DFT results

r2SCAN meta-GGA run on lead scandium titanium oxide (PbSc2TiO6) [R32, No. 155], under 3 GPa finished: volume per atom = 12.5 A^3/atom
PET-OMat-S (machine-learned potential) run on olivine-type AsLiMnO4, -0.5% axial strain in the [001] direction (remark: not the ground state) finished: volume per atom = 12.1 A^3/atom
DFT (PBEsol) run on CeMg2Si2-type As2BaPd2 finished: volume per atom = 21.0 A^3/atom
SevenNet-l3i5 (machine-learned potential) run on alpha-quartz O2Si [P3121, No. 152] finished: volume per atom = 13.4 A^3/atom; vs expt.: volume = 12.54 Å³/atom (diffraction)
DFT (PBEsol) run on yttrium indium aluminum arsenide (YInAl2As4) [P4/mmm, No. 123] finished: volume per atom = 21.1 A^3/atom
CHGNet 0.3.0 (machine-learned potential) run on calcium manganese nitride (Ca2Mn2N) [P4/mmm, No. 123], biaxial ε∥ = +0.5%, (001) plane finished: volume per atom = 19.5 A^3/atom
DFT (PBEsol) run on TiAl intermetallic [P4/nmm, No. 129] finished: volume per atom = 16.1 A^3/atom
CHGNet 0.3.0 (machine-learned potential) run on iron nickel oxide (Fe5NiO8) [R-3m, No. 166], biaxial ε∥ = +1.5%, (10-10) plane (remark: not the ground state) finished: volume per atom = 11.3 A^3/atom
PET-OMat-S (machine-learned potential) run on ruthenium cobalt nickel silicide (RuCoNiSi6) [P3m1, No. 156], +1% axial strain in the [11-20] direction finished: volume per atom = 13.8 A^3/atom
DFT (PBE) run on NbVW2 intermetallic [P2/m, No. 10], +1.2% axial strain in the [010] direction finished: volume per atom = 16.0 A^3/atom
PET-MAD-S 1.6+D3(BJ) (machine-learned potential) run on Cs2PtI6 [Fm-3m] finished: volume per atom = 40.3 A^3/atom; vs expt.: volume = 40.73 Å³/atom (diffraction)
DFT (PBEsol) run on TiNiAl2 intermetallic [Pmc21, No. 26] finished: volume per atom = 14.1 A^3/atom